Ti2Ta4N3 in #8 | GGA-PBEsol | resistivity ρ at 300 K: 27 μΩ cm
In3S in #166, lattice fixed to that of In3Se | r²SCAN | resistivity ρ at 300 K: 46 μΩ cm
Mg2NiAu in #225 | r²SCAN | resistivity ρ at 300 K: 6 μΩ cm
bcc tantalum, under uniaxial strain of -1% in the [001] direction | GGA-PBEsol | resistivity ρ at 300 K: 12 μΩ cm; vs experimental value: unstrained Ta (Im-3m): resistivity 12.2 μΩ cm (single crystal, 273 K, dc potential probes)
HfIrCu4 in #216 | GGA-PBEsol | resistivity ρ at 300 K: 32 μΩ cm
Cu2SbTe in #38 | GGA-PBEsol | resistivity ρ at 300 K: 18 μΩ cm
Zn2InN in #166 | GGA-PBEsol | resistivity ρ at 300 K: 32 μΩ cm
CaCuAl in #129 | r²SCAN | resistivity ρ at 300 K: 12 μΩ cm
HfTiCN in #187 | r²SCAN | resistivity ρ at 300 K: 44 μΩ cm
Pt4GaGe in #123 | GGA-PBEsol | resistivity ρ at 300 K: 3 μΩ cm
CaCu4Zn2 in I4/mmm | GGA-PBEsol | resistivity ρ at 300 K: 11 μΩ cm
dizirconium silicide (Zr2Si) in #140 | r²SCAN | resistivity ρ at 300 K: 20 μΩ cm; vs experimental value: resistivity 49.4 μΩ cm (tetragonal)
osmium monoboride (OsB) in #71 | GGA-PBEsol | resistivity ρ at 300 K: 9 μΩ cm
WMoRuPt in #47 | GGA-PBEsol | resistivity ρ at 300 K: 12 μΩ cm
Zr2CS MAX phase in P63/mmc | r²SCAN | resistivity ρ at 300 K: 16 μΩ cm; vs experimental value: resistivity 176 μΩ cm (211 MAX phase, hexagonal, ceramic, 99.2% dense, 293.15 K, four-probe)
Ca2Cu2In in #71 | GGA-PBEsol | resistivity ρ at 300 K: 16 μΩ cm
Ni2CuAl2 in #156 | r²SCAN | resistivity ρ at 300 K: 12 μΩ cm
AgNi3Al4 in Cmmm | r²SCAN | resistivity ρ at 300 K: 10 μΩ cm
Ta2RhNiCu2Al2 in #115, lattice fixed to that of Hf2RhNiCu2Al2 | GGA-PBEsol | resistivity ρ at 300 K: 61 μΩ cm
TiAgInSn in #47, lattice fixed to that of ZrAgInSn | r²SCAN | resistivity ρ at 300 K: 29 μΩ cm
Ba2MgCu in #160 | GGA-PBEsol | resistivity ρ at 300 K: 49 μΩ cm
SrRhZn in #129 | r²SCAN | resistivity ρ at 300 K: 18 μΩ cm
YRuZn2 in #139 | r²SCAN | resistivity ρ at 300 K: 18 μΩ cm
SrAl in #194 | GGA-PBEsol | resistivity ρ at 300 K: 39 μΩ cm
TaNbMo2 in Fm-3m | GGA-PBEsol | resistivity ρ at 300 K: 4 μΩ cm
Ca2Rh3Co2B4 in #69 | r²SCAN | resistivity ρ at 300 K: 35 μΩ cm
MoAlSi in #43, lattice fixed to that of TaAlSi | GGA-PBEsol | resistivity ρ at 300 K: 42 μΩ cm
Ti6GaO in #148 | GGA-PBEsol | resistivity ρ at 300 K: 95 μΩ cm
Ca3AlO in Pm-3m | GGA-PBEsol | resistivity ρ at 300 K: 41 μΩ cm
Ti2GaN in P63/mmc | GGA-PBEsol | resistivity ρ at 300 K: 20 μΩ cm
IrAlCu2 in P4mm | GGA-PBEsol | resistivity ρ at 300 K: 9 μΩ cm
SrPt2ZnCd in #119, lattice fixed to that of SrPt2ZnIn | GGA-PBEsol | resistivity ρ at 300 K: 14 μΩ cm